Calculated properties

With PBEsol, we obtain for Hf3ZrN2 (Amm2) (-2.4% uniaxial strain along [001]) a volume of 15 Å³ per atom.

Experimentally, unstrained ScN (Fm-3m) has a volume of 10.94 Å³/atom (diffraction). Calculations on cubic scandium nitride (under uniaxial strain of +2.4% in the [110] direction) with PBEsol yield a volume of 11 Å³ per atom.

With PBE, we obtain for Zn3Mg4O7 (R-3m) a theoretical smallest direct gap of 1.855 eV.

Calculations on LuLaCO (R3m) (under uniaxial strain of -3% in the [0001] direction) with r²SCAN yield an energy relative to the unstrained cell of 8.053 meV/atom and a uniaxial stress, positive in tension of -4.897 GPa.

With rev-vdW-DF2, we obtain for h-boron nitride (P63/mmc) (shear strain of +2.25% between the [11-20] and [1-100] directions) an energy relative to the unstrained cell of 4.827 meV/atom and a shear stress of 7.695 GPa.

With PET-OMat-S (machine-learned potential), we obtain for Sn2PbBaO6 (Amm2) a volume of 15 Å³ per atom.

Calculations on AuPd (P4/mmm) (on the lattice of AuCu) with EAM (force field) yield a shear modulus (Hill average) of 60.03 GPa, a Young's modulus (Hill average) of 168.3 GPa, an elastic constant C11 of 362.9 GPa, an elastic constant C12 of 214.2 GPa, an elastic constant C13 of 273.6 GPa and an elastic constant C33 of 319.8 GPa.

Calculations on HfZr2Nb2N5 (Cm) (+1.5% uniaxial strain along [010]) with PBEsol yield a volume of 11 Å³ per atom.

With SCAN, we obtain for In7P5As2 (C2) (C2 ordering, 43% unlike pairs) (remark: doubtful: it includes the strain energy of another functional's geometry) an energy relative to the C2 order with 48% unlike pairs of -0.549 meV/atom.

Calculations on Na2Mn3VO8 (R-3m) with WC (remark: doubtful: it includes the strain energy of another functional's geometry) yield a formation energy of -2.0 eV per atom.

Measurements on MoS2 (P63/mmc) at ambient pressure find a highest zone-centre phonon of 470 cm⁻¹ (300 K, infrared reflectivity). With PET-MAD-S 1.6+D3(BJ) (machine-learned potential), we obtain for 3R-molybdenum disulfide (pressurized to 2 GPa) (remark: without LO-TO splitting) a highest zone-center phonon frequency of 442 cm⁻¹.

With SCAN, we obtain for Al2Ga2InP5 (R3m) (ε_biax = +3% in the (11-20) plane) a theoretical band gap of 1.2 eV.

Measurements on unstrained Zr2Ni (I4/mcm) find a density of 7.234 g/cm³ (single crystal, 293 K). Measurements on unstrained Zr2Ni (CuAl2 type, I4/mcm) find a = 6.47, c = 5.24 Å (X-ray diffraction). With PBE, we obtain for C16 Zr2Ni (I4/mcm) (+3% biaxial strain in the (001) plane) a lattice constant a of 6.695 Å, a lattice constant c of 5.076 Å, a density of 7.041 g/cm³, a mean distance to the nearest neighbour of 2.721 Å, a shortest distance from Zr to its first shell of neighbours of 2.813 Å and a longest distance from Zr to its first shell of neighbours of 3.551 Å.

With PBE, we obtain for LaBiFe2O6 (R32) a net magnetic moment of 0.6 μB per atom.

Calculations on MoTiC (P3m1) (ε = +1% along [0001], all other strain components zero) with PBEsol yield a mean distance to the nearest neighbour of 2.105 Å, a shortest distance from Ti to its first shell of neighbours of 2.101 Å and a longest distance from Ti to its first shell of neighbours of 2.101 Å.

Calculations on FeSc2Se4 (Fd-3m) with PBE yield a formation energy of -1.2 eV per atom.